DFT-HSE06 run on Al5Cd (space group Pmma) finished: theoretical E_g = 0.00 eV
LAK run on I3PbTl (space group Cmcm), +3.6% (001) biaxial strain, out-of-plane dimension fixed finished: theoretical E_g = 2.60 eV; vs measured: unstrained I3PbTl (Cmcm): band gap 2.25 eV (single crystal)
DFT-PBEsol run on CaHgSn (space group P63/mmc), constrained to the CaZnSn lattice finished: mean nearest-neighbour (NN) spacing = 2.851 Å, average Hg-site bond length (3 nearest neighbors) = 2.631 Å
DD-r2SCANH run on wurtzite-derived BeN2Si, under biaxial strain of -1% in the (010) plane finished: theoretical lowest direct bandgap = 7.635 eV
DFT-HSE06 run on Ba2TiSnO6 (space group P4/mmm), +1.5% uniaxial strain along [001], other dimensions held finished: theoretical lowest direct bandgap = 3.455 eV
r2SCAN+D3(BJ) run on fcc Ar (space group Fm-3m) (remark: doubtful) finished: directionally averaged hole effective mass (harmonic mean) = 2.755 m_0
PET-OMat-S (machine-learned potential) run on As3Fe2P5Si8 (space group P1), P1 chemical order, 47% hetero-pairs finished: volume = 16.8 Å³/atom
SevenNet-0 (machine-learned potential) run on CaSn2Te3 (space group P-3m1) finished: volume = 32.8 Å³/atom
r2SCAN+D3(BJ) run on Zr2VS2Se4 (space group P3m1) finished: net spin moment = 0.12 μB per atom
PET-OMAD-S (machine-learned potential) run on α-NbPd3, under biaxial strain of -3% in the (110) plane finished: volume = 14.5 Å³/atom; vs measured: unstrained NbPd3 (I4/mmm): volume 14.90 Å³/atom (diffraction)
DFT-PBEsol run on Co4N (space group Pm-3m) finished: volume = 9.9 Å³/atom
r2SCAN+SOC run on Cu4NbTi4W3 (space group P-1) finished: density of states N(E) averaged over approximately E_F ± 0.4 eV = 0.634 states/eV per atom
DFT-PBEsol run on cubic LaCoO3 (space group Pm-3m) finished: R at 589 nm = 27.04 %, refractive index at 589 nm = 1.508, optical extinction coefficient at a wavelength of 589 nm = 1.406, refractive index at 193 nm = 1.914, optical extinction coefficient at a wavelength of 193 nm = 1.463
DFT-r2SCAN run on full-Heusler Co2FeGa finished: bulk modulus = 202 GPa
r2SCAN+D3(BJ) run on H4O2SSeSi2 (space group Pc) finished: directionally averaged hole effective mass (harmonic mean) = 2.645 m_0
r2SCAN-L run on Al5Pt2Rh (space group P3m1) (remark: doubtful: it includes the strain energy of another functional's geometry) finished: formation energy from the elements = -0.42 eV/atom
DFT-r2SCAN run on Y5Ti3N8 (space group R-3m), C2/m order with 50% unlike pairs finished: crystal density = 5.838 g/cm³, mean nearest-neighbour (NN) spacing = 2.266 Å, length of lattice vector a = 6.541 Å, c-axis lattice parameter = 16.13 Å
AFQMC run on antifluorite K2O finished: atomization energy per atom = 2.662 eV/atom; vs measured: cohesive energy 2.72 eV per atom (heats of formation)
DFT-PBEsol run on AuCuInNi (space group P4222) finished: volume = 14.5 Å³/atom
vdW-DF2 run on Li2TeS4 (space group I-42m) (remark: doubtful) finished: directionally averaged hole effective mass (harmonic mean) = 0.713 m_0
DFT-PBEsol run on MgCd6S7 (space group R3m) finished: formation energy from the elements = -0.73 eV/atom
r2SCAN+D3(BJ) run on C12H4N2Se2 (space group P-1) finished: CBM effective mass = 1.76 m_0
AK13 run on r-BN finished: directionally averaged hole effective mass (harmonic mean) = 1.093 m_0
MS-B86bl run on IrTi5 (space group P4/mmm) finished: density of states N(E) averaged over approximately E_F ± 0.2 eV = 1.172 states/eV per atom